Computed values

Q: What does hybrid DFT (HSE06) give for Sc3Pd2Ni (P4/mmm)?
A: The mean atomic volume is 17.2 Å³/atom.

Task: estimate the PET-OMat-S (machine-learned potential) result for Mg6Ga3Si2Ge (C2).
Answer: incompressibility 54 GPa

Q: What does DFT (r2SCAN) give for Ca2IrB (R3m)?
A: The formation energy is -0.46 eV per atom.

Task: estimate the DFT (r2SCAN) result for VFe3 (Pm-3m) (remark: doubtful; without LO-TO splitting).
Answer: top zone-centre optical mode 329 cm-1

Q: What does CHGNet 0.3.0 (machine-learned potential) give for AlGe2Sb (I-42d) (remark: doubtful: it relaxed to a cell whose proportions differ from the given one's by over 8%)?
A: The mean atomic volume is 26.5 Å³/atom.

Q: What does DFT (PBEsol) give for LiCaZnF6 (P312)?
A: The mean atomic volume is 12.2 Å³/atom.

Task: estimate the DFT (r2SCAN) result for Au2InO4 (I41/a) (on the lattice of Cu2InO4).
Answer: min. optical phonon freq. at Γ (imag. as negative) 105.0 cm-1

Task: estimate the hybrid DFT (HSE06) result for AlN (aluminium nitride) (F-43m) (at 3 gigapascals).
Answer: computed minimum direct energy gap 5.704 eV
Experimentally, AlN (F-43m) has a smallest direct gap of 5.93 eV (film, spectroscopic ellipsometry).

Task: estimate the optB86b-vdW result for Ba3In2Zn (P4/mmm) (remark: doubtful: it includes the strain energy of another functional's geometry).
Answer: formation energy -0.37 eV per atom

Q: What does HSE12s give for β-dimagnesium silicide (at 1.5 gigapascals)?
A: The computed energy gap is 0.45 eV.
As measured, Mg2Si (Fm-3m) at ambient pressure has a band gap of 0.71 eV (polycrystal).

Q: What does DFT (r2SCAN) give for Mn9Co2Pt (P-3m1)?
A: The computed energy gap is 0.00 eV.

Task: estimate the evGW0@r2SCAN result for wurtzite gallium mononitride (P6_3mc) (uniaxial strain ε = -1.2% along [11-20]).
Answer: computed minimum direct energy gap 3.435 eV
Measurements on unstrained GaN (P63mc) find a band gap of 3.39 eV (bulk).

Task: estimate the DFT (LDA) result for Zr4InO2S (P-6m2).
Answer: electronic density of states near the Fermi level (within about 0.2 eV) 0.602 states/eV per atom

Task: estimate the PET-OMat-S (machine-learned potential) result for Nb3MoCo2 (Fmm2).
Answer: incompressibility 205 GPa

Q: What does GFN1-xTB (tight binding) give for AlB4N5 (I-4)?
A: The harmonic mean of the directional hole effective masses is 0.868 m_e, the modulus of rigidity (Hill average) is 217.5 GPa, the VRH Young's modulus is 524.9 GPa, the C11 is 555.4 GPa and the C12 is 147.1 GPa.

Task: estimate the DFT (PBEsol) result for In2Si2O7 (Fd-3m).
Answer: mean atomic volume 9.6 Å³/atom
When In2Si2O7 (C2/m) is measured, the volume is 11.89 Å³/atom (300 K, diffraction).